First-principles data

crystal; space group; system; functional; E_f [eV/atom]; experimental value
Er2Ba3P4S16; Pbcn; -; BEEF-vdW; -1.23; -
MnAl2O4 spinel; Fd-3m; -; BLYP; -2.73; formation enthalpy -2100.4 kJ/mol (cubic, 298 K)
Ti4CdCu3O12; Im-3; -; LDA; -2.36; -
alpha-diplatinum silicide; -; using the r²SCAN-relaxed structure; RPA; -0.66; formation enthalpy -190 kJ/mol, or -0.64 eV/atom (298.15 K, calorimetry)
NaAsS2; P21/c; -; r2SCAN-L; -0.71; -
YB6; Pm-3m; -; r2SCAN; -0.46; -
rhombohedral antimony(III) iodide; R-3; -; SCAN; -0.34; formation enthalpy -0.25 eV/atom (298 K)
RbClO3; R3m; -; PBE0; -0.69; formation enthalpy -392 kJ/mol (298 K)
zircon lutetium vanadate; -; -; rev-vdW-DF2; -3.14; -
zinc orthogermanate; R-3; -; PBEsol; -1.61; -
cubic CABB; -; -; HSE06, corrected for spin-orbit coupling; -1.21; -
marcasite-type OsP2; Pnnm; -; vdW-DF2; -0.37; formation enthalpy -31.5 kcal/mol (298 K)